Computed values

## Cs3SbBr6 in P42/m
HSE results
calculated band gap: 3.57 eV

## cubic PdCuZnIn intermetallic in F-43m
r²SCAN results
real part of the dielectric function at 633 nm: -7.4
imaginary part of the relative permittivity at 633 nm: 1.5

## TiAs2 in I4/mcm
r²SCAN results
real part of the dielectric function at 633 nm: 19
imaginary part of the relative permittivity at 633 nm: 28

## Zr2VPdN in P4/mmm
r²SCAN results
magnetic moment: 0.00 μB per atom

## monoclinic C10H7Cu3I2N2S in C2/m
r2SCAN+rVV10 results
mh* (DOS): 4.1 mₑ
hole effective density of states (Nv) at 300 K: 2.1e+20 cm⁻³
VB1–VB2 splitting: 0.14 eV

## tetragonal NH4KI2 in I41/amd
r²SCAN results
electron DOS effective mass: 0.35 mₑ
CB effective density of states at 300 K: 5.2e+18 cm⁻³
energy difference between the first and second conduction bands: 1.27 eV
effective mass of holes: 2.7 mₑ
mh* (DOS): 4.7 mₑ
hole effective density of states (Nv) at 300 K: 2.6e+20 cm⁻³

## trigonal Hf3TaC2As2 in P3m1
r²SCAN results
E_f: -1.01 eV atom⁻¹

## C7H16AgN3O4 in P-1
r2SCAN+rVV10 results
2p-projected electron count per N site in the occupied bands: 3.3
occupied N 2p band center relative to the valence band maximum: -5.79 eV
1s-projected electron count per H site in the occupied bands: 0.7
occupied H 1s band center relative to the valence band maximum: -5.35 eV

## TaCo2Ir in P4/mmm
r²SCAN results
C11: 386 GPa
C12: 261 GPa
C13: 188 GPa
C33: 333 GPa
C44: 193 GPa
C66: 184 GPa

## tetragonal chromium palladium germanide (CrPd14Ge) in P4/mmm
r²SCAN results
free-carrier plasma frequency: 3.89 eV
square root of the mean-square Fermi velocity: 2.64 ×10⁵ m/s
resistivity–mean free path product (ρλ): 9.85 ×10⁻¹⁶ Ω m²
lowest free-carrier plasma energy: 3.54 eV
maximum plasma frequency: 4.05 eV
ρλ along the most favorable axis: 9.31 ×10⁻¹⁶ Ω m²

## Dy2GeI2 in P-3m1
r2SCAN+rVV10 results
E_f: -1.44 eV atom⁻¹

## orthorhombic Sc6RuPd5 intermetallic in Cmmm
r²SCAN results
calculated band gap: 0.00 eV

## tetragonal barium zirconium arsenide (BaZrAs) in P4/nmm
r2SCAN+rVV10 results
free-carrier plasma frequency: 1.80 eV
square root of the mean-square Fermi velocity: 3.11 ×10⁵ m/s
resistivity–mean free path product (ρλ): 51.5 ×10⁻¹⁶ Ω m²
lowest free-carrier plasma energy: 1.76 eV
maximum plasma frequency: 1.82 eV
ρλ along the most favorable axis: 47.8 ×10⁻¹⁶ Ω m²

## monoclinic Y2TiIr2 intermetallic in C2/c
r²SCAN results
⟨V_Bader⟩(Y): 16.1 Å^3
⟨V_Bader⟩(Ti): 13.9 Å^3
⟨V_Bader⟩(Ir): 29.7 Å^3

## cubic Zn2In intermetallic in Fd-3m
r²SCAN results
absorption cross section per unit volume of a small sphere in water from 400 to 700 nm: 1.8 μm²/μm³
absorption cross section per unit volume of a small sphere in water from 700 to 1350 nm: 0.40 μm²/μm³

## tetragonal NH4CsI2 in I41/amd
r2SCAN+rVV10 results
zz component of the I electric-field-gradient tensor in its principal axis system: 6.04 ×10²¹ V/m²
quadrupole asymmetry parameter for iodine: 0.76
size of the I NMR quadrupolar coupling CQ: 101 MHz
highest nuclear quadrupole resonance frequency of iodine: 27.7 MHz

## orthorhombic calcium zirconium fluoride (CaZr2F11) in Ibam
r²SCAN results
⟨V_Bader⟩(Ca): 11.5 Å^3
⟨V_Bader⟩(Zr): 9.7 Å^3
⟨V_Bader⟩(F): 15.1 Å^3

## orthorhombic niobium iron boride (NbFeB3) in Cmcm
r²SCAN results
mean atomic volume: 8.8 A^3/atom

## KPrPdO3 in C2/m
HSE results
remark: 4f levels left out
calculated band gap: 2.32 eV

## hexagonal strontium iridium oxide (Sr5Ir3O12) in P-62m
r²SCAN results
log-log slope of magnetic moment versus volume: 0.10
bulk modulus under hydrostatic loading: 123 GPa

## monoclinic Sr3Pd4Ga2 intermetallic in C2/m
r²SCAN results
⟨V_Bader⟩(Sr): 20.4 Å^3
⟨V_Bader⟩(Pd): 26.2 Å^3
⟨V_Bader⟩(Ga): 21.5 Å^3

## RbNpO4 in P21/c
HSE results
calculated band gap: 3.25 eV

## orthorhombic thulium rhodium germanide (TmRh4Ge2) in Pnma
r²SCAN results
distance between the nearest rhodium and germanium atoms: 2.38 Å
distance between the nearest thulium and rhodium atoms: 2.75 Å

## tetragonal Ti4BTe2 in I4/m
r²SCAN results
zz component of the B electric-field-gradient tensor in its principal axis system: 0.31 ×10²¹ V/m²
quadrupole asymmetry parameter for boron: 0.00
size of the B NMR quadrupolar coupling CQ: 0.304 MHz
highest nuclear quadrupole resonance frequency of boron: 0.152 MHz
zz component of the Te electric-field-gradient tensor in its principal axis system: -15.3 ×10²¹ V/m²
quadrupole asymmetry parameter for tellurium: 0.33

## cubic MgPtCu4 intermetallic in F-43m
r²SCAN results
remark: metallic, and in good metals electrons carry most of the heat
carrier thermal conductivity at 300 K according to the Wiedemann–Franz law: 72 W/(m K)
K/G: 2.66
longitudinal elastic wave velocity (vl): 4.74 km s⁻¹
speed of sound (transverse waves): 2.37 km s⁻¹
average sound velocity: 2.66 km s⁻¹
TD: 336 K
κ_min: 0.95 W/(m K)

## orthorhombic samarium palladium silicide (SmPd2Si) in Pnma
r²SCAN results
⟨V_Bader⟩(Sm): 17.6 Å^3
⟨V_Bader⟩(Pd): 19.8 Å^3
⟨V_Bader⟩(Si): 15.1 Å^3

## PuB6 in Pm-3m
r²SCAN results
mean atomic volume: 9.9 A^3/atom
measured: volume 10.14 Å³/atom (diffraction)

## monoclinic Rb2Nb3O5Cl7 in C2/c
r²SCAN results
incompressibility: 34 GPa

## tetragonal Ti4Ir5In intermetallic in P4/mmm
r²SCAN results
5p-projected electron count per In site in the occupied bands: 2.3
EF-referenced center of mass of the occupied In 5p partial DOS: -4.89 eV

## orthorhombic LaFe2Al8 intermetallic in Pbam
r²SCAN results
magnetic moment: 0.00 μB per atom

## hexagonal ScPd3 intermetallic in P63/mmc
r²SCAN results
ρλ figure of merit along the worst transport axis: 26.5 ×10⁻¹⁶ Ω m²

## tetragonal Ra2La2Cu2Ti2O11 in P4/mmm
r²SCAN results
electron mass m* in the basal (ab) plane: 0.64 mₑ